PBEsol gives the (112̄0) face of LiBiO₃ (lithium bismuth oxide) (R3̄c) (8.1 Å slab) a theoretical energy band gap of 0.28 eV. In experiments on bulk LiBiO3 (Pccn), the optical gap is 1.7 eV (diffuse reflectance).
HSE06@PBE predicts that CaLaAlO₄ (calcium lanthanum aluminum oxide) (I4mm) has a theoretical energy band gap of 4.89 eV.
revPBE gives the (010) face of In₃AlP₄ (indium aluminum phosphide) (Cm) (8.3 Å slab) a theoretical energy band gap of 1.54 eV. Measurements on In3AlP4 (alloy, P63mc) find a band gap of 2.05 eV (nanostructure, 300 K, cathodoluminescence).
PBE predicts that MoWO6 (P4mm) has a theoretical energy band gap of 0.20 eV.
PBE0@PBE gives GaP (gallium phosphide) a theoretical energy band gap of 2.86 eV. Experiment gives GaP (F-43m) a band gap of 2.24 eV (p-type).
HSE06@PBE gives a sheet of α-GeSe (Pnma) (2 monolayers) a theoretical energy band gap of 1.48 eV. In experiments on GeSe (Pnma), the band gap is 1.26 eV (nanostructure, 4 layers, diffuse reflectance).
PBE predicts that the (010) surface of AlNbO4 (Cmmm) (6.5 Å film) has a theoretical energy band gap of 2.92 eV.
r²SCAN predicts that AlGaPAs (Pm) has a theoretical energy band gap of 1.72 eV.
vdW-DF-cx predicts that KMgSb (potassium magnesium antimonide) (P4/nmm) has a theoretical energy band gap of 1.34 eV.
GW (G0W0 from PBE) predicts that 3C-AlN has a theoretical energy band gap of 4.78 eV. Measurements on it find a band gap of 5.34 eV (zinc blende, indirect).
LDA gives a sheet of tetradymite-type Sb₂SeTe₂ (1L) a theoretical energy band gap of 0.60 eV. When bulk Sb2SeTe2 (R-3m) is measured, the band gap is 0.34 eV (296 K, optical transmission).
PBEsol gives MgRhNi2C (P4/mmm) a theoretical energy band gap of 0.00 eV.
PBE predicts that the Ta₃Ge₂Si₄(001) surface (C222) (20.0 Å slab) has a theoretical energy band gap of 0.00 eV.
PBE+D3 predicts that the vacancy-ordered double perovskite Cs₂SnBr₆(111) surface (Fm3̄m) (18.7 Å slab) has a theoretical energy band gap of 1.53 eV.
LDA predicts that a sheet of ReSSe (R3m) (1L) has a theoretical energy band gap of 0.00 eV. In experiments on bulk ReSSe (alloy, P-1), the optical gap is 1.39 eV (exciton peak in optical absorption).
r²SCAN predicts that the intermetallic W₃Mo₂(100) surface (C2/m) (19.5 Å slab) has a theoretical energy band gap of 0.00 eV.